Computed values

[r2SCAN] Au7Cu2In2 (Immm, No. 71), biaxially strained by -1.5% in the (001) plane: density of states within about 0.4 eV of the Fermi level = 0.297 states/eV per atom, energy relative to the unstrained cell = 4.013 meV/atom, mean in-plane stress, positive in tension = -2.119 GPa
[LDA] CaTaNO2 (P4/mmm): shear modulus (Hill average) = 127.3 GPa, Young's modulus (Hill average) = 321.6 GPa, elastic constant C11 = 491.5 GPa, elastic constant C12 = 89.08 GPa, elastic constant C13 = 98.53 GPa
[r2SCAN+rVV10] strontium copper oxychloride (I4/mmm, No. 139): calculated band gap = 0.00 eV; vs experiment: optical gap 2.0 eV (roughly, at the peak of the charge-transfer exciton, at an unstated temperature, from the optical absorption spectrum)
[PET-OMat-S (machine-learned potential)] MgCd3Te4 (Fmm2, No. 42): volume = 35.9 Å³/atom
[PBEsol] CoGa2 (P4/mmm, No. 123): density of states within about 0.2 eV of the Fermi level = 0.547 states/eV per atom, mean Fermi velocity = 5.340 10⁵ m/s
[r2SCAN+D3(BJ)] C8O4Te2 (Pnnm): volume = 16.2 Å³/atom
[PBEsol] V2FePd5 (P-4m2, No. 115) (remark: doubtful): density of states within about 0.2 eV of the Fermi level = 0.963 states/eV per atom, spin polarisation near the Fermi level = -56.08 %, largest spin moment on one atom = 2.484 μB
[PET-OMat-S (machine-learned potential)] LiSbSe2 (R-3m, No. 166), in the unit cell of InSbSe2: elastic constant C44 = 2.76 GPa, Poisson's ratio (Hill average) = 0.309, longitudinal speed of sound in a polycrystal = 2.459 km/s, transverse speed of sound in a polycrystal = 1.292 km/s, elastic Debye temperature = 141.5 K
[r2SCAN] AgAlSe2 (P-4m2): volume = 24.5 Å³/atom; vs experiment: AgAlSe2 (I-42d): volume 23.83 Å³/atom (diffraction)
[HISS] MnCuCo4Sn2 (P4/mmm, No. 123) (remark: doubtful: it relaxed to a cell whose proportions differ from the given one's by over 8%): volume = 15.0 Å³/atom
[r2SCAN] Hf6NO (P-3), +2% biaxial strain in the (0001) plane, other dimensions held: calculated band gap = 0.00 eV
[r2SCAN] WSnO4 (P213): hole mass (harmonic mean over directions) = 4.669 m_e
[r2SCAN] CaTi2O4 (Cmcm, No. 63): lattice constant a = 3.081 Å, lattice constant b = 9.725 Å, lattice constant c = 10.05 Å, density = 4.406 g/cm³, mean distance to the nearest neighbour = 2.048 Å, shortest distance from O to its first shell of neighbours = 1.966 Å; vs experiment: a = 3.136, b = 9.727, c = 9.976 Å (diffraction, on the paper's own axes)
[GW (G0W0 from PBEsol)] In3Al2P5 (R3m), -2% biaxial strain in the (11-20) plane: calculated band gap = 1.32 eV; vs experiment: In3Al2P5 (alloy, P63mc): band gap 2.23 eV (nanostructure, 300 K, photoluminescence)
[LDA] Sn5Se6 (R-3m), +2% biaxial strain in the (0001) plane: density of states within about 0.4 eV of the Fermi level = 0.467 states/eV per atom
[PBEsol] Mn3Pb3Se5Te (P3m1): density of states within about 0.4 eV of the Fermi level = 0.267 states/eV per atom, spin polarisation near the Fermi level = -12.21 %, largest spin moment on one atom = 4.253 μB